{"formula": "Mg₂Ni₃Si", "sg": "R3̄m, No. 166", "xc": "HSE06", "remark": "without LO-TO splitting", "top optical phonon [cm-1]": 419}
{"formula": "MgBe₂Zn₂Se₅", "sg": "R3m, No. 160", "xc": "PET-OMAD-S (machine-learned potential)", "remark": "without LO-TO splitting", "top optical phonon [cm-1]": 540}
{"formula": "Sc3Al2N5", "sg": "R-3m", "xc": "r2SCAN", "remark": "without LO-TO splitting", "top optical phonon [cm-1]": 756}
{"formula": "NbVAu₂", "sg": "P4/mmm, No. 123", "xc": "r2SCAN", "remark": "without LO-TO splitting", "top optical phonon [cm-1]": 201}
{"formula": "Zr₂VIn₃", "sg": "R3̄m, No. 166", "case": "same cell size and shape as Zr₂VAl₃", "xc": "PET-OMat-S (machine-learned potential)", "remark": "without LO-TO splitting", "top optical phonon [cm-1]": 413}
{"formula": "CdPtSn₂O₆", "sg": "Cmmm, No. 65", "case": "+1.5% axial strain in the [001] direction", "xc": "PBEsol", "remark": "without LO-TO splitting", "top optical phonon [cm-1]": 701}
{"formula": "ScGe₂SbS₅", "sg": "Cm, No. 8", "xc": "optB88-vdW", "remark": "without LO-TO splitting", "top optical phonon [cm-1]": 284}
{"formula": "Au₂HgTe₂", "sg": "Pmmn, No. 59", "xc": "PET-OMat-S (machine-learned potential)", "remark": "without LO-TO splitting", "top optical phonon [cm-1]": 137}
{"formula": "BaHfPb₂O₆", "sg": "P4mm, No. 99", "xc": "PBEsol0", "remark": "without LO-TO splitting", "top optical phonon [cm-1]": 737}
{"formula": "TiPt₅", "sg": "Cmmm, No. 65", "xc": "HSE06", "remark": "without LO-TO splitting", "top optical phonon [cm-1]": 224}
{"formula": "ordered Sc₀.₅In₀.₅N", "sg": "R3̄m, No. 166", "xc": "PBEsol", "remark": "without LO-TO splitting", "top optical phonon [cm-1]": 582}
{"formula": "ZrPdIn2", "sg": "P4/mmm", "xc": "PET-MAD-S 1.6 (machine-learned potential)", "remark": "without LO-TO splitting", "top optical phonon [cm-1]": 173}
{"formula": "KLiCdO2", "sg": "P3m1", "xc": "PBEsol", "remark": "without LO-TO splitting", "top optical phonon [cm-1]": 499}
{"formula": "TiTe₂", "sg": "R3̄m, No. 166", "xc": "r2SCAN+D3(BJ)", "remark": "without LO-TO splitting", "top optical phonon [cm-1]": 270}
{"formula": "SiC", "sg": "Imm2", "measured": "SiC (3C (zinc blende), F-43m): highest zone-centre phonon = 797.5 cm⁻¹ (292 K, FTIR reflectance)", "xc": "PET-MAD-S 1.6 (machine-learned potential)", "remark": "without LO-TO splitting", "top optical phonon [cm-1]": 878}
{"formula": "ordered Cd₀.₇₅Zn₀.₂₅S₀.₇₅Te₀.₂₅", "sg": "Pm, No. 6", "case": "-1% (010) biaxial strain", "xc": "MACE-MPA-0+D3(BJ) (machine-learned potential)", "remark": "without LO-TO splitting", "top optical phonon [cm-1]": 287}